We ran r2SCAN+rVV10 on Pd₃Te₄ (palladium telluride) (#166) and found that its density ρ is 8.39 g cm⁻³, its energy above the convex hull of competing phases is 50 meV per atom, its energy of cohesion is 3.65 eV atom⁻¹ and its density of states at the Fermi level is 0.50 per eV per atom.
Measurements on BaAl2O4 (P63) find a formation enthalpy of -2324 kJ/mol (298 K, Kubaschewski's thermochemical tables). We ran r2SCAN on BaAl2O4 (Imm2) and found that its ΔEf is -3.3 eV atom⁻¹.
We ran PBE on Ta3W2Si3C (P63/mcm) and found that its density ρ is 13.13 g cm⁻³, its energy of cohesion is 7.42 eV atom⁻¹ and its density of states at the Fermi level is 0.53 per eV per atom.
When cobalt trifluoride (#62) is calculated with r2SCAN+U, the maximum altermagnetic spin splitting is 0.11 eV, the average altermagnetic spin splitting is 0.010 eV and the stabilization energy of the best altermagnetic state over the best non-altermagnetic state is 16.9 meV per magnetic atom.
We ran PBE on beta-Fe₂O₅P and found that its bulk elastic modulus is 153 GPa.
We ran vdW-DF3-opt2 on magnesium thiogallate (#82) and found that its density ρ is 3.15 g cm⁻³ and its energy above the convex hull of competing phases is 10 meV per atom.
We ran r2SCAN on Ti₄FeSi₃ (titanium iron silicide) (#140) and found that its net magnetic moment μ is 0.0 μB/atom.
We ran r2SCAN+U on K₃Ti₂F₉ (potassium titanium fluoride) (#150) and found that its net magnetic moment μ is 0.0 μB/atom.
We ran RPBE against the same mixture on Zn(OH)₂·2H₂O (#5) (compare: mixture) and found that its RPBE energy relative to the mixture of competing phases is 29 meV per atom.
We ran r2SCAN+rVV10 on YCoI (yttrium cobalt iodide) (#164) and found that its ΔEf is -0.9 eV atom⁻¹.
As measured, SiCCl3F3 (C2/m) has a volume of 21.24 Å³/atom (diffraction). We ran r2SCAN+rVV10 on SiCCl₃F₃ (#12) and found that its volume is 20 Å3/atom.
When ThMnSi₂ (thorium manganese silicide) (#63) is calculated with r2SCAN, the net magnetic moment μ is 0.0 μB/atom.
We ran r2SCAN+U on CoMnO2 (R-3m) and found that its net magnetic moment μ is 0.0 μB/atom.
We ran PBE on Ti₃Cu intermetallic (#123) and found that its ΔEf is -0.1 eV atom⁻¹.
We ran r2SCAN on CuMnWO6 (P-421m) and found that its current spin polarization along the optimal direction is 0.0 %, its maximum altermagnetic spin splitting is 0.00 eV, its average altermagnetic spin splitting is 0.000 eV and its stabilization energy of the best altermagnetic state over the best non-altermagnetic state is -3.1 meV per magnetic atom.
We ran r2SCAN on TaOs (P4/mmm) and found that its net magnetic moment μ is 0.0 μB/atom.
When KInTe₂ (potassium indium telluride) (#119) is calculated with r2SCAN, the ΔEf is -0.8 eV atom⁻¹.
We ran r2SCAN on Rb₂TcI₆ (rubidium technetium iodide) (#225) and found that its theoretical band gap Eg is 1.1 eV.
When KLa₂FeO₄ (potassium lanthanum iron oxide) (#164) is calculated with r2SCAN+U, the ΔEf is -2.7 eV atom⁻¹.
We ran r2SCAN+rVV10 on CsSrI2Cl (Pnma) and found that its net magnetic moment μ is 0.0 μB/atom.
We ran r2SCAN on Li₃RhH₆ (lithium rhodium hydride) (#14) and found that its volume is 8 Å3/atom.
We ran PBE on Na₂AgSb (sodium silver antimonide) (#63) and found that its net magnetic moment μ is 0.0 μB/atom.
When TiMo4B15 (R3m) is calculated with PBE, the ΔEf is -0.4 eV atom⁻¹.
When RbAg₂F₅ (rubidium silver fluoride) (#65) is calculated with r2SCAN, the volume is 16 Å3/atom.
As measured, Rb3NaMo2O8 (P-3m1) has an optical gap of 4.84 eV (UV-vis-NIR diffuse reflectance edge). We ran HSE06 on Rb₃NaMo₂O₈ (rubidium sodium molybdenum oxide) (#164) and found that its theoretical band gap Eg is 6.1 eV.
We ran r2SCAN+U on rhodonite (Mn₄CaSi₅O₁₅) (remark: the magnetic order is undecided) and found that its net magnetic moment μ is 0.0 μB/atom.
When K6Mn7Sb3O18 (P-1) is calculated with r2SCAN+U, the ΔEf is -1.9 eV atom⁻¹.
In the lab, Cr2SiO4 (Fddd) shows a volume of 10.89 Å³/atom (diffraction). When chromium(II) orthosilicate (#70) is calculated with r2SCAN+U, the volume is 11 Å3/atom.
When AlTi3N5 (Cm) is calculated with HSE06, the theoretical minimum direct band gap is 1.81 eV.
When Li2IrIn (F-43m) is calculated with r2SCAN, the ΔEf is -0.3 eV atom⁻¹.
We ran PBE on AgRuF₈ (silver ruthenium fluoride) (#129) and found that its net magnetic moment μ is 0.2 μB/atom.
When ThGeF₈ (#11) is calculated with r2SCAN+rVV10, the bulk elastic modulus is 63 GPa.